DFT results

Cu [Fm-3m] was studied in vdW-DF2, where its K0 equals 102 GPa. Experiment gives it a bulk modulus of 140 GPa (fcc). Within revTPSS, hexagonal P₄O₁₀ [R3c] is found to have a ΔHf of -1.96 eV per atom. Measurements on it find a formation enthalpy of -2984 kJ/mol, or -2.2091 eV/atom (hexagonal, 298 K). C15 ZrFe2 [Fd-3m] was studied in HSE06+D3, where its Zr spin magnetic moment ms equals 0.93 μ_B and its Fe spin magnetic moment ms equals 2.95 μ_B. Measurements on ZrFe2 (Fd-3m) find an ordered moment of 0.32 μB (for Zr, opposite to the moments of iron, at 4.2 K, by polarised neutron diffraction, on a single crystal) and an ordered moment of 1.56 μB (MgCu2 type, for Fe). B2 CoAl [Pm3̄m] was studied in AM05, where its magnetic moment per atom equals 0.00 μB/atom. CsLaP₄O₁₂ [P2₁] was studied in DFT (r2SCAN), where its calculated band gap equals 6.08 eV. Ba₄Ru₃O₁₀ [Cmce] was studied in rVV10, where its volume per atom equals 15.2 Å^3/atom. wulfenite (PbMoO₄) [I4₁/a] was studied in MS2, where its ΔHf equals -1.80 eV per atom. In experiments on PbMoO4 (I41/a), the formation enthalpy is -1051.9 kJ/mol, or -1.817 eV/atom (wulfenite, 298.15 K). MnNb2O6 [Pbcn] was studied in RPBE (remark: in its own antiferromagnetic order), where its magnetic moment per atom equals 0.00 μB/atom. Sr-åkermanite (Sr2MgSi2O7) [P-421m] was studied in hybrid DFT (HSE06), where its lattice parameter a equals 8.020 angstrom and its c-axis lattice parameter equals 5.175 angstrom. Experimentally, it has a = 8.011, c = 5.164 Å (295 K, powder XRD). La2Zr2O7 [Fd-3m] was studied in B3LYP, where its calculated smallest direct band-gap energy Eg,dir equals 6.01 eV. face-centered tetragonal In was studied in BEEF-vdW, where its longitudinal velocity of sound equals 2.26 km/s, its transverse speed of sound equals 0.670 km/s and its ΘD equals 71.4 K. In the lab, it shows a longitudinal speed of sound of 2.56 km/s (polycrystal, 293 K), a transverse speed of sound of 710 m/s (A6 (tetragonal)) and a Debye temperature of 108 K. Within r²SCAN+rVV10, cubic RbBH₄ [F4̄3m] is found to have a volume per atom of 13.5 Å^3/atom. Within HSEsol, spinel CdIn₂O₄ [Fd3̄m] is found to have a calculated smallest direct band-gap energy Eg,dir of 2.63 eV. huntite-type GdFe₃(BO₃)₄ was studied in r²SCAN+rVV10, where its lattice parameter a equals 9.557 angstrom and its c-axis lattice parameter equals 7.542 angstrom. Experiment gives GdFe3(BO3)4 (R32) a = 9.52, c = 7.544 Å (trigonal huntite type, single crystal, 293 K, hexagonal setting, single-crystal X-ray diffraction). Within HSE06+D3, MnGa₄ [Im3̄m] is found to have a lattice parameter a of 5.561 angstrom. Experimentally, it has a = 5.596 Å (cubic PtHg4 type, 300 K, powder X-ray diffraction). Ba3NiSb2O9 [P63mc] was studied in r²SCAN+rVV10, with PBEsol+U's ε∞, where its static relative permittivity equals 17.6. In experiments on Ba3NiSb2O9 (P63/mmc), the static permittivity is 14 (ceramic, at 7.8 GHz).